Eu2SiO4 [Fddd] was studied in r2SCAN meta-GGA, where its calculated band-gap energy equals 0.25 eV. In the lab, Eu2SiO4 (P21/c) shows a band gap of 2.5 eV (295 K, optical absorption edge). Within r2SCAN meta-GGA, hexagonal F$_{3}$FrMn [P6$_{3}$/mmc, hexagonal] is found to have a formation energy of -2.89 eV per atom. rhombohedral Ba$_{2}$Cd$_{2}$P$_{2}$Te [R$\bar{3}$m, rhombohedral] was studied in r²SCAN+rVV10, where its volumetric mass density equals 5.47 g/cm3, its decomposition energy (negative if stable) equals 41 meV per atom and its energy of cohesion equals 3.49 eV per atom. hexagonal GeNiSc [P6$_{3}$/mmc, hexagonal] was studied in r2SCAN meta-GGA, where its volume per atom equals 15.4 Å3/atom. Within GGA-PBE, BaEuTe4 [P4/nbm] is found to have a formation energy of -1.17 eV per atom. rhombohedral CoH$_{6}$NaRb$_{3}$ [R$\bar{3}$m, rhombohedral] was studied in r2SCAN meta-GGA, where its formation energy equals -0.20 eV per atom. Within HSEsol, KYTe2 [R-3m] is found to have a formation energy of -1.62 eV per atom. tetragonal CaHg$_{2}$ [I4/mmm, tetragonal] was studied in a learned potential, on a structure that the potential relaxed and DFT didn't, where its V$_{MLIP}$ (MLIP-relaxed geometry, not DFT-relaxed) equals 24.07 Å3/atom, its MLIP formation energy (MLIP-relaxed structure, no DFT relaxation) equals -0.519 eV per atom and its ΔE$_{MLIP}$ vs. competing phases (MLIP-relaxed, not DFT-relaxed) equals 41 meV per atom. In experiments on CaHg2 (phase not stated), the formation enthalpy is -169 kJ/mol (298 K, Knudsen effusion mass spectrometry). Within r²SCAN+U, BeCoF5 [C2/c] is found to have a volumetric mass density of 3.13 g/cm3. Within r2SCAN meta-GGA, trigonal AlBr$_{2}$LiS [P3m1, trigonal] is found to have a volumetric mass density of 3.01 g/cm3, a decomposition energy (negative if stable) of 110 meV per atom and an energy of cohesion of 3.51 eV per atom. monoclinic CrH$_{4}$Na [P2$_{1}$, monoclinic] was studied in HSE06 hybrid DFT, where its calculated band-gap energy equals 1.94 eV. orthorhombic niobium tetrabromide [Fdd2, orthorhombic] was studied in r²SCAN+D4, where its volumetric mass density equals 4.76 g/cm3 and its decomposition energy (negative if stable) equals 74 meV per atom. Experimentally, NbBr4 (phase not stated) has a density of 4.72 g/cm³. trigonal Ba$_{2}$C$_{2}$Ni [P$\bar{3}$m1, trigonal] was studied in r2SCAN meta-GGA, where its formation energy equals -0.14 eV per atom. Within r2SCAN meta-GGA, cubic copper(III) fluoride [Im$\bar{3}$, cubic] is found to have a volumetric mass density of 4.29 g/cm3, a decomposition energy (negative if stable) of 12 meV per atom and an energy of cohesion of 3.28 eV per atom. monoclinic GaHTe$_{2}$ [Cc, monoclinic] was studied in HSEsol, where its magnetic moment equals 0.00 μB per atom. Within GGA-PBE, Hf4WOsSb2 [I4/mcm] (no spin) is found to have a volume per atom of 20.3 Å3/atom. trigonal O$_{5}$STh$_{3}$ [P$\bar{3}$m1, trigonal] was studied in r²SCAN+rVV10, where its magnetic moment equals 0.00 μB per atom. hexagonal calcium zinc oxysulfide [P6$_{3}$mc, hexagonal] was studied in r2SCAN meta-GGA, where its high-frequency dielectric constant ε$_{∞}$ (r2SCAN) equals 4.44. Within r2SCAN meta-GGA, 2H-LiS$_{2}$Ta [P6$_{3}$/mmc, hexagonal] is found to have a volumetric mass density of 6.67 g/cm3, a decomposition energy (negative if stable) of -49 meV per atom and an energy of cohesion of 5.31 eV per atom. tetragonal OsPTi [P4/nmm, tetragonal] was studied in r²SCAN+rVV10, where its volume per atom equals 14.5 Å3/atom. TiVIr3Zn [P4/nmm] was studied in r2SCAN meta-GGA, where its magnetic moment equals 0.00 μB per atom. tetragonal H$_{7}$LaMg$_{2}$ [P4$_{1}$2$_{1}$2, tetragonal] was studied in HSE06 hybrid DFT, where its calculated smallest valence-to-conduction band separation at the same k-point equals 3.75 eV. tetragonal NaRbTe [P4/nmm, tetragonal] was studied in r2SCAN meta-GGA, where its volume per atom equals 37.5 Å3/atom. Within G0W0 from r²SCAN, before the exciton, rhombohedral AgCl$_{6}$V [R$\bar{3}$, rhombohedral] is found to have a calculated QP gap E$_{g}$ (G₀W₀, no e–h interaction) of 0.93 eV.